GW (G0W0 from PBE) run on cubic PbRbBr3 finished: theoretical smallest direct gap = 2.776 eV
HSE run on Cu2InAlO4 [P-3m1] finished: theoretical smallest direct gap = 3.172 eV
LDA run on Sc2InGaO6 [R-3], R-3 order with 100% unlike pairs finished: formation energy per atom = -2.91 eV atom⁻¹
r²SCAN run on ZnGeN2 [P3m1] (remark: doubtful: it includes the strain energy of another functional's geometry) finished: formation energy per atom = -0.15 eV atom⁻¹
GFN1-xTB (tight binding) run on orthorhombic Sn2GeSi [Pmm2], -0.75% (100) biaxial strain finished: E_strained − E_unstrained = 0.842 meV per atom, mean in-plane stress σ∥ (positive = tensile) = -0.712 GPa
PET-MAD-S 1.6+D3(BJ) (machine-learned potential) run on PbSnO3 [Pm-3m], at 10 GPa finished: mean atomic volume = 12.8 Å³ per atom [expt.: PbSnO3 (Fd-3m) at ambient pressure: volume = 15.39 Å³/atom (diffraction)]
GGA-PBEsol run on Ge2SbScSe5, free-standing 2D crystal, biaxial strain ε∥ = -1% (remark: doubtful) finished: electron affinity χ = 3.98 eV
r²SCAN run on RhSn [P213], +0.5% uniaxial strain along [110] finished: volumetric mass density = 10.70 g/cm^3, average nearest-neighbor distance ⟨dNN⟩ = 2.696 angstrom, minimum first-shell coordination distance d_min of Rh = 2.694 angstrom, maximum first-shell bond length around rhodium = 3.188 angstrom, mean strain normal to the load axis = -0.162 %
GGA-PBEsol run on tetragonal HfSrO3 [P4/mbm] finished: volumetric mass density = 7.701 g/cm^3, average nearest-neighbor distance ⟨dNN⟩ = 2.177 angstrom, unit cell dimension a = 5.720 angstrom, lattice constant c = 4.141 angstrom, minimum nearest-neighbour distance for Hf = 2.070 angstrom [expt.: HfSrO3 (orthorhombic perovskite, Pnma): density = 7.6 g/cm³]
LDA (VWN) run on hexagonal MoWSe4 [P-6m2] finished: theoretical smallest direct gap = 1.290 eV [expt.: MoWSe4 (alloy, P63/mmc): smallest direct gap = 1.6 eV (80 K, reflectance)]
GGA-PBEsol run on orthorhombic MnCu3 [Pmmm], -3% (001) biaxial strain finished: density of electronic states g(E) within roughly 0.4 eV on either side of the Fermi level = 0.637 states/eV per atom, maximum spin magnetic moment on a single atom = 3.108 μB, mean in-plane stress σ∥ (positive = tensile) = -8.058 GPa
GLLB-SC run on 4H-ZnS [P63mc], starting from P63mc structure 2 finished: theoretical electronic band gap = 3.80 eV [expt.: band gap = 3.85 eV (4H)]